Simulation summary

Task: estimate the r2SCAN result for MnIrBe2 [Fm-3m, #225].
Answer: maximum local moment m_max 3.35 Bohr magnetons, magnetisation μ0M 0.00 T, abs((N_↑ − N_↓)/(N_↑ + N_↓)) at EF 0.0 % and energy of the lowest non-ferromagnetic order relative to the ferromagnetic state -27 meV per magnetic atom

Task: estimate the GW (G₀W₀@r2SCAN) result for BaGa2SiSe6 [P1, #1].
Answer: calculated Eg 3.6 eV
Measurements on BaGa2SiSe6 (alloy, R3) find a band gap of 2.88 eV.

Task: estimate the r2SCAN+rVV10 result for LaAgBi2 [P4/nmm, #129].
Answer: formation energy per atom -0.7 eV per atom

Task: estimate the r2SCAN result for NiO(OH) [C2/c, #15].
Answer: density 4.54 g/cm3 and atomization energy per atom 4.23 eV per atom
As measured, NiO(OH) (β) has a density of 4.62 g/cm³ (powder, X-ray diffraction).